* KBa₂TlI₆ (space group R3, #146), point defect V(Ba)⁰ (site 2 of 2), cell size N_atoms = 30: r2SCAN meta-GGA average displacement of first-nearest-neighbor atoms away from the defect site 0.171 Å, maximum host-atom displacement Δr_max 0.707 Å
* ordered AlP₀.₅Sb₀.₅ (112̄0) (space group R3m, #160), d_slab = 8.2 Å: HSE06 hybrid DFT ionization potential 5.52 eV
* VSn3S8 (space group R-3m): DFT (PBEsol) density of states within about 0.4 eV of the Fermi energy 0.417 states/eV per atom, spin polarization near the Fermi level 53.40 %, largest on-site spin moment 0.830 μB
* Au₆CuInSn₈ (space group P3̄m1, #164), point defect Al(Sn) (site 2 of 4), 1 out of 24: BLYP (remark: doubtful) density of states within about 0.4 eV of the Fermi energy 0.353 states/eV per atom
* Zr₃Pt₂AuAl₃ (101̄0) (space group P6̄2m, #189), d_slab = 17.7 Å: DFT (PBEsol) work function Φ 3.75 eV
* TiVO4 (space group I41md), (110) surface, 11.4 Å film: HISS computed band gap 2.32 eV
* Ba2SrMg (space group P4/mmm), (110) surface, 18.3 Å film: r2SCAN meta-GGA E_surf 0.38 J m-2
* Ti6TaIn5 (space group Cmmm), Sn substituting for In (site 1 of 3), 6.67% Sn: BEEF-vdW density of states within about 0.4 eV of the Fermi energy 0.975 states/eV per atom
* Ba₈Pt₃S (space group R3̄m, #166), point defect Sr(Ba) (next to 2 Pt and 1 S), doped with 3.12% strontium: optB88-vdW density of states within about 0.4 eV of the Fermi energy 0.680 states/eV per atom
* spinel trisilicon tetranitride, point defect Nb(Si) (6-fold site), doped with 16.7% niobium: WC (remark: doubtful: the moment doesn't fit the electron count, so bands are partly filled on this k-mesh) total spin moment m_s of the cell 0.648 μB, largest on-site spin moment 0.375 μB
* La₄Ni₃PdZn₂ (space group Cm, #8): r2SCAN meta-GGA incompressibility 76 GPa
* SrNi2Ge (space group P63/mmc), neutral Ge-on-Ni antisite, 32-atom cell: DFT (PBEsol) density of states within about 0.4 eV of the Fermi energy 0.594 states/eV per atom
* Cs6GaBAs4 (space group C2): MS0 mixing enthalpy with respect to C2/c Cs₃BAs₂ and C2/c Cs₃GaAs₂ 6.609 meV atom⁻¹
* TiMo₂Al₈ (space group Cm, #8), point defect Zr(Ti), 1 out of 5: TM (remark: doubtful: it includes the strain energy of another functional's geometry) substitution energy 0.15 eV
* HfMoSn₃Se₁₀ (space group Cm, #8): rVV10 V/N 25.8 Å3/atom
* Ag₄TeO₄S (space group P2₁3, #198), point defect Au(Ag) (6-fold site), 1 out of 16: DFT-LDA (remark: doubtful: it includes the strain energy of another functional's geometry) substitution energy 0.35 eV
* Li2O (space group Pnma), (001) surface, 8.7 Å film: HSE12s computed band gap 3.98 eV; vs expt.: bulk Li2O (Fm-3m): band gap = 8.0 eV (single crystal)
* delafossite silver gallate (space group R3̄m, #166), point defect Hg(Ag), doped with 25% mercury: r2SCAN meta-GGA computed max. energy gap near E_F 0.337 eV, computed energy gap between occupied and unoccupied states 0.000 eV; vs expt.: undoped AgGaO2 (R-3m): optical gap = 2.38 eV (optical onset)
* AgCN₄H₄ (space group P1̄, #2), point defect Hg(Ag), 1 out of 4: r2SCAN+D3(BJ) substitution energy 0.91 eV
* SnGe8C (space group R3m): r2SCAN meta-GGA density of states within about 0.2 eV of the Fermi energy 0.074 states/eV per atom
* CuIn₅ (space group I4/mcm, #140), point defect Pt(Cu), 1 out of 4: DFT (PBEsol) (remark: doubtful) substitution energy -1.49 eV
* Al₃BAs₄ (space group Cm, #8): DSH computed band gap 1.58 eV
* KHgSe, (001) film, about 7 Å thick (on the ordered crystal's own axes): HSE06@PBE computed direct band gap 1.750 eV
* Sr3Ca3As4P2 (space group P-62m), neutral Ca-on-Sr antisite, 36-atom cell: r2SCAN meta-GGA average displacement of first-nearest-neighbor atoms away from the defect site -0.062 Å, maximum host-atom displacement Δr_max 0.064 Å